Simulation summary

* ordered Cd0.25Hg0.75Te (space group P-43m): MACE-MPA-0 (machine-learned potential) atomic volume 37.0 A^3/atom
* ordered Hf0.5Ti0.5Te2 (space group C2/m): PBE+D3(BJ) atomic volume 26.9 A^3/atom
* Mg2Pb (space group Fm-3m): PBE atomic volume 27.6 A^3/atom; vs lab value: volume = 26.38 Å³/atom (293 K, diffraction)
* GePb (space group F-43m): PBE atomic volume 33.5 A^3/atom
* InAl2GaSe6 (space group Cm): PBE+D3(BJ) atomic volume 23.7 A^3/atom
* BiSSb3Se2Te3 (space group Cm): PBE+D3(BJ) atomic volume 29.1 A^3/atom
* HfZr3Au6In6 (space group I-42m): PET-MAD-S 1.6 (machine-learned potential) atomic volume 19.9 A^3/atom
* AlNi (space group P4/mmm): MACE-MPA-0 (machine-learned potential) atomic volume 12.0 A^3/atom; vs lab value: AlNi (Pm-3m): volume = 11.96 Å³/atom (diffraction)
* HfRu2Sc (space group P4/mmm): PBE atomic volume 16.8 A^3/atom
* NbO10Ta2V (space group Pm): PET-OMat-S (machine-learned potential) atomic volume 12.3 A^3/atom
* molybdenum: PET-OMAD-S (machine-learned potential) atomic volume 15.3 A^3/atom; vs lab value: volume = 15.58 Å³/atom (diffraction)
* AsP3 (space group R-3m): LDA atomic volume 16.8 A^3/atom
* BeNi (space group R-3m): PBE atomic volume 8.9 A^3/atom
* CdPb3Se3Sn2Te3 (space group Amm2): PBEsol atomic volume 29.3 A^3/atom
* Cs3Rb2Ca2As3 (space group Imm2): PET-MAD-S 1.6+D3(BJ) (machine-learned potential) atomic volume 37.2 A^3/atom
* Si2GeSn (space group Pmma): LDA atomic volume 23.3 A^3/atom
* AsB4N2P (space group Pm): GFN1-xTB (tight binding) atomic volume 9.4 A^3/atom
* rhombohedral barium titanium oxide (space group R3m): rigid-ion Morse (force field) (remark: doubtful: this method may have relaxed the cell to another structure than the given one) atomic volume 12.8 A^3/atom; vs lab value: volume = 12.84 Å³/atom (diffraction)
* Cl6CoCs2Ni (space group P-3m1): PBE atomic volume 28.2 A^3/atom
* Ti2MoAl (space group Fm-3m): PBEsol atomic volume 15.5 A^3/atom
* cubic strontium titanium oxide: r²SCAN atomic volume 11.9 A^3/atom; vs lab value: volume = 11.85 Å³/atom (diffraction)
* Ac4Br3ClO4 (space group I4mm): PBEsol atomic volume 22.1 A^3/atom
* Li2BrCl (space group P4/mmm): PBEsol atomic volume 18.1 A^3/atom
* vacancy-ordered double perovskite caesium hexachloroplatinate: PBE atomic volume 32.5 A^3/atom; vs lab value: volume = 29.35 Å³/atom (diffraction)
* LiS3SeTeY3 (space group P-6): LDA atomic volume 34.5 A^3/atom
* As2GaIn2P (space group P3m1): PET-OMat-S (machine-learned potential) atomic volume 26.7 A^3/atom
* Br3Cl3PtRb2 (space group R3m): PET-OMAD-S (machine-learned potential) atomic volume 29.3 A^3/atom
* BiNa3O4 (space group I-42m): PBE atomic volume 17.6 A^3/atom; vs lab value: BiNa3O4 (P2/c): volume = 13.08 Å³/atom (diffraction)
* AsCdTe3 (space group C2/m): PBE+D3(BJ) atomic volume 30.9 A^3/atom
* gallium(III) antimonide: PBEsol atomic volume 28.6 A^3/atom
* AlAsB2P2 (space group P3m1): PET-OMAD-S (machine-learned potential) atomic volume 15.0 A^3/atom
* Sb2SnTe4 (space group R-3m): LDA atomic volume 31.1 A^3/atom; vs lab value: volume = 31.94 Å³/atom (diffraction)